DFT results

Crystal	Symmetry	Case	Functional	Remark	Formation energy [eV/atom]	measured
tetragonal CsTlClI	P4mm	-	r²SCAN+D3(BJ)	doubtful: it includes the strain energy of another functional's geometry	-1.57	-
β-silicon nitride	-	-	DFT-PBEsol	doubtful: it includes the strain energy of another functional's geometry	-1.36	formation enthalpy = -828 kJ/mol (powder, 298.15 K, fluorine combustion calorimetry)
Cs2FI	R-3m	-	DFT-PBE	-	-2.08	-
orthorhombic Mg₄AlInB₁₂	Immm	-	DFT-PBEsol	-	-0.01	-
trigonal HfSeTe	P3m1	2D slab, 1 layer	optB88-vdW	doubtful: it includes the strain energy of another functional's geometry	-1.07	-
Zr2AlRu3	P-3m1	-	MACE-MPA-0 (machine-learned potential)	-	-0.69	-
HfTi	C2/m	-	PET-MAD-S 1.6 (machine-learned potential)	-	0.04	-
CuAl2-type AgIn₂	-	-	PW91	doubtful: it includes the strain energy of another functional's geometry	-0.03	-
Sn4PbGe3Se8	-	sheet	PET-MAD-S 1.6 (machine-learned potential)	doubtful: it relaxed to a cell whose proportions differ from the given one's by over 8%	-0.30	-
monoclinic Ru₂PtNi	Cm	-	DFT-PBEsol	-	0.06	-
tetragonal strontium stannate	-	-	SevenNet-0 (machine-learned potential)	-	-2.25	-
AuGa2	I4/mcm	-	PET-OMAD-S (machine-learned potential)	-	-0.14	-
Ba2TiSnO6	P4/mmm	-	SevenNet-0+D3(BJ) (machine-learned potential)	-	-2.79	-
Sc3InN4	P2/c	-	DFT (LDA)	doubtful: it includes the strain energy of another functional's geometry	-1.77	-
theta-alumina	-	-	DFT (LDA)	doubtful: it includes the strain energy of another functional's geometry	-3.40	Al2O3 (corundum, R-3c): formation enthalpy = -1675.7 kJ/mol (single crystal, 298.15 K, combustion calorimetry)
cubic ordered ZnSe₀.₂₅S₀.₇₅	P4̄3m	-	AM05	-	-0.69	-
HfZrTi2O8	C222	-	MACE-MPA-0 (machine-learned potential)	-	-3.39	-
CdZn4S5	R3m	-	DFT-PBEsol	-	-0.77	-
tetragonal barium tungstate	-	-	TPSS	doubtful: it includes the strain energy of another functional's geometry	-2.58	formation enthalpy = -402 kcal/mol (298 K)
InGa₂Sb₃Te₉	-	2D slab	DFT-PBEsol	-	-0.12	-
tetragonal lithium zinc niobate (LiZnNbO₄)	P4₁22	-	MACE-MPA-0+D3(BJ) (machine-learned potential)	-	-2.36	-
orthorhombic CGeSi₄	Imm2	-	DFT-PBE	doubtful: it includes the strain energy of another functional's geometry	0.29	-
orthorhombic SnGe₂SiO₈	Cmm2	-	DFT-PBEsol	-	-1.94	-
tetragonal Cs₅Sr₂Bi₂Sb	I4mm	-	PET-OMat-S+D3(BJ) (machine-learned potential)	-	-0.55	-
monoclinic ordered Ge₀.₂Si₀.₈	C2/m	-	AM05	doubtful: it includes the strain energy of another functional's geometry	0.01	-
trigonal TiMo₃C₂N₂	P3̄m1	-	MACE-MPA-0 (machine-learned potential)	-	-0.45	-
cubic ordered HgTe₀.₇₅Se₀.₂₅	P4̄3m	-	DFT-PBEsol	-	-0.15	-
Ruddlesden-Popper Ba2ZrO4	I4/mmm	-	MACE-MPA-0 (machine-learned potential)	-	-3.19	-
hexagonal La₂Pt₄Ga₃Al₃	P6/mmm	-	PET-MAD-S 1.6 (machine-learned potential)	-	-0.99	-
monoclinic Hf₅WMo₂N₈	Pm	-	rVV10	doubtful: it includes the strain energy of another functional's geometry	-1.11	-
trigonal W₂Ti₂C₃Si	P3̄m1	-	DFT-PBE	doubtful: it includes the strain energy of another functional's geometry	-0.45	-
2H-tungsten ditelluride	-	2D slab, 1 layer	rev-vdW-DF2	-	0.03	-